Compound; Symmetry; System; Theory; Remark; Result; expt.
IrMoO5; Amm2; -0.8% equibiaxial strain in (001); DFT-PBE; -; "near-Fermi-level density of states (DOS, window half-width ≈ 0.2 eV) 0.289 states/eV per atom; ΔE vs. the undeformed cell 3.008 meV atom⁻¹; average in-plane normal stress (+ tensile, − compressive) -4.561 GPa"; -
PbAl2SnO6; P4/mmm; -; DFT (LDA); -; near-Fermi-level density of states (DOS, window half-width ≈ 0.2 eV) 0.243 states/eV per atom; -
RuTiS4; Cmmm; -; DFT-PBE; -; near-Fermi-level density of states (DOS, window half-width ≈ 0.2 eV) 0.620 states/eV per atom; -
TiVMoN3; P3m1; 4 GPa; LAK; -; near-Fermi-level density of states (DOS, window half-width ≈ 0.2 eV) 0.462 states/eV per atom; -
Ba2TaSnO6; P4/mmm; +3.6% biaxial strain in the (001) plane; WC; -; near-Fermi-level density of states (DOS, window half-width ≈ 0.2 eV) 0.099 states/eV per atom; -
A15-type V3Ge; -; -; DFT-PBE; -; near-Fermi-level density of states (DOS, window half-width ≈ 0.2 eV) 1.482 states/eV per atom; -
CuAuO2; P-3m1; -; PBEsol+D3; -; "near-Fermi-level density of states (DOS, window half-width ≈ 0.2 eV) 0.916 states/eV per atom; average Fermi velocity 2.186 10⁵ m/s"; -
Zr3O; P6322; -; DFT (LDA); -; near-Fermi-level density of states (DOS, window half-width ≈ 0.2 eV) 0.735 states/eV per atom; -
NbO2; -; sheet, +0.5% biaxial strain in its plane; DFT-PBE; -; "near-Fermi-level density of states (DOS, window half-width ≈ 0.2 eV) 0.766 states/eV per atom; ΔE vs. the undeformed cell 0.836 meV atom⁻¹; mean normal membrane stress (tension positive) 1.370 N/m"; -
alpha-zirconium monosilicide; Pnma; -; optB86b-vdW; -; near-Fermi-level density of states (DOS, window half-width ≈ 0.2 eV) 0.245 states/eV per atom; -
TaMoS3Se; P3m1; -; PBE+D3(BJ); -; near-Fermi-level density of states (DOS, window half-width ≈ 0.2 eV) 0.427 states/eV per atom; -
Au; Fm-3m; -; optB88-vdW; -; "near-Fermi-level density of states (DOS, window half-width ≈ 0.2 eV) 0.292 states/eV per atom; average Fermi velocity 13.27 10⁵ m/s; VRH shear modulus G 16.93 GPa; Young's modulus (Voigt–Reuss–Hill average) 48.88 GPa; single-crystal elastic constant C11 156.6 GPa; single-crystal elastic constant C12 137.4 GPa"; shear modulus 27 GPa, Young's modulus 77 GPa (298 K, commercially pure), C11 186 GPa (fcc, single crystal, 298 K), C12 163.8 GPa (fcc, single crystal, 298 K)
PbGe; F-43m; -; r2SCAN+rVV10; -; near-Fermi-level density of states (DOS, window half-width ≈ 0.2 eV) 0.138 states/eV per atom; -
B1 cadmium selenide; -; -; DFT (LDA); doubtful; near-Fermi-level density of states (DOS, window half-width ≈ 0.2 eV) 0.197 states/eV per atom; -
Ta2AlN3; P-6m2; 4 GPa; WC; -; near-Fermi-level density of states (DOS, window half-width ≈ 0.2 eV) 0.034 states/eV per atom; -
Si4GeC3; P-43m; -; vdW-DF-cx; doubtful; near-Fermi-level density of states (DOS, window half-width ≈ 0.2 eV) 0.110 states/eV per atom; -
In2MnFeO6; P-6m2; -; DFT-PBEsol; doubtful; "near-Fermi-level density of states (DOS, window half-width ≈ 0.2 eV) 0.138 states/eV per atom; spin polarization near the Fermi level -18.47 %"; -
Ti2CoCu; P4/mmm; -; WC; -; "near-Fermi-level density of states (DOS, window half-width ≈ 0.2 eV) 1.307 states/eV per atom; average Fermi velocity 2.434 10⁵ m/s"; -
rock-salt silicon carbide; Fm-3m; -; DFT-PBEsol; -; "near-Fermi-level density of states (DOS, window half-width ≈ 0.2 eV) 0.146 states/eV per atom; ΔE (vs. P3m1 phase) 661.1 meV atom⁻¹"; -
AgCuPdSn; R3m; 12 GPa; DFT-PBEsol; -; near-Fermi-level density of states (DOS, window half-width ≈ 0.2 eV) 0.309 states/eV per atom; -
NiV2S4; C2/m; -; DFT (LDA); -; near-Fermi-level density of states (DOS, window half-width ≈ 0.2 eV) 0.791 states/eV per atom; -
Zr2CoNiIn; Cmmm; +0.75% equibiaxial strain in (001); DFT-PBEsol; -; "near-Fermi-level density of states (DOS, window half-width ≈ 0.2 eV) 0.669 states/eV per atom; ΔE vs. the undeformed cell 0.988 meV atom⁻¹; average in-plane normal stress (+ tensile, − compressive) 1.488 GPa"; -
L12 PtCu3; -; -; MS2; -; near-Fermi-level density of states (DOS, window half-width ≈ 0.2 eV) 0.493 states/eV per atom; -
CrTaS4; P-6m2; 2 GPa; LDA (VWN); -; near-Fermi-level density of states (DOS, window half-width ≈ 0.2 eV) 0.440 states/eV per atom; -
HfWO4; P4/mmm; -0.75% [001] uniaxial strain; WC; -; near-Fermi-level density of states (DOS, window half-width ≈ 0.2 eV) 0.644 states/eV per atom; -
HfTiSi2; Cmmm; -; PW91; -; near-Fermi-level density of states (DOS, window half-width ≈ 0.2 eV) 0.525 states/eV per atom; -
La2ScTi; Pmm2; -; DFT-PBEsol; -; "near-Fermi-level density of states (DOS, window half-width ≈ 0.2 eV) 1.942 states/eV per atom; average Fermi velocity 1.714 10⁵ m/s"; -
ZrWCu6; Pmm2; -; DFT-PBE; -; near-Fermi-level density of states (DOS, window half-width ≈ 0.2 eV) 0.382 states/eV per atom; -
Si2GeSn; Pmm2; -; DFT-PBE; -; near-Fermi-level density of states (DOS, window half-width ≈ 0.2 eV) 0.099 states/eV per atom; -
B2 PtTi; Pm-3m; -; DFT (LDA); -; "near-Fermi-level density of states (DOS, window half-width ≈ 0.2 eV) 1.476 states/eV per atom; average Fermi velocity 3.788 10⁵ m/s"; -
tin; Pm-3m; 4 GPa; revPBE; -; "near-Fermi-level density of states (DOS, window half-width ≈ 0.2 eV) 0.506 states/eV per atom; average Fermi velocity 14.04 10⁵ m/s"; -
B1 indium nitride; -; -; DFT-PBE; doubtful; near-Fermi-level density of states (DOS, window half-width ≈ 0.2 eV) 0.017 states/eV per atom; -